Calculated properties

crystal & space group & measured & method & remark & formation energy [eV atom⁻¹] \\
\hline
ZrSeHI & R3m & - & PET-MAD-S 1.6+D3(BJ) (machine-learned potential) & - & -1.23 \\
rhombohedral AlInS3 & R3c, no. 161 & - & SCAN & doubtful: it includes the strain energy of another functional's geometry & -0.98 \\
tetragonal Ag3Al4Sr2Zn & P-4m2, no. 115 & - & optB88-vdW & - & -0.31 \\
orthorhombic Ni4Pt8TaV3 & I222, no. 23 & - & MACE-MPA-0 (machine-learned potential) & - & -0.45 \\
WTi3Mo2C6 & C2/m & - & vdW-DF3-opt2 & doubtful: it includes the strain energy of another functional's geometry & -0.56 \\
hexagonal AsGaHf4N2 & P-6m2, no. 187 & - & PBEsol & - & -1.29 \\
orthorhombic AuGeRhS4 & Imma, no. 74 & - & HSE06 & - & -0.43 \\
orthorhombic Ca3Cu2Ga9 & Immm, no. 71 & - & r2SCAN+SOC & doubtful: it includes the strain energy of another functional's geometry & -0.43 \\
orthorhombic Co2Ge (dicobalt germanide) & Pnma, no. 62 & - & PBEsol & - & -0.21 \\
ScAuZnIn & F-43m & - & r2SCAN & - & -0.51 \\
monoclinic BaCa4Se2Te3 & Cm, no. 8 & - & PBEsol & - & -1.79 \\
tetragonal Al4Ni3Ru2Ti & P4mm, no. 99 & - & r2SCAN & - & -0.70 \\
orthorhombic SiSn5 & Cmc21, no. 36 & - & PBEsol & - & 0.14 \\
hexagonal AlGaMg4Pd2 & P-6m2, no. 187 & - & PET-OMAD-S (machine-learned potential) & - & -0.50 \\
tetragonal Hf2La2O5Se2 & I4/mmm, no. 139 & - & HSE06 & - & -3.25 \\
orthorhombic N2WY & Pnma, no. 62 & - & MACE-MPA-0 (machine-learned potential) & - & -1.13 \\
rhombohedral AlCd2In3O8 & R-3m, no. 166 & - & r2SCAN & - & -1.92 \\
tetragonal PdPt5V4 & P4/mmm, no. 123 & - & SCAN & doubtful: it includes the strain energy of another functional's geometry & -0.71 \\
rhombohedral BiSc2Se & R-3m, no. 166 & - & PBEsol & - & -1.19 \\
cubic GaInLaY & F-43m, no. 216 & - & HSE06 & doubtful: it includes the strain energy of another functional's geometry & -0.61 \\
RuFeP2 & Pmc21 & - & MS-B86bl & - & -0.54 \\
hexagonal Fe3Al (triiron aluminide) & P63/mmc, no. 194 & Fe3Al (Fm-3m): formation enthalpy -78 kJ/mol (assessed experimental data) & PBEsol & - & -0.17 \\
trigonal K5P2Rb & P3m1, no. 156 & - & r2SCAN+D3(BJ)-ATM & - & -0.36 \\
tetragonal GaPt2Y2 & P4/mbm, no. 127 & - & PET-OMAD-S (machine-learned potential) & - & -1.04 \\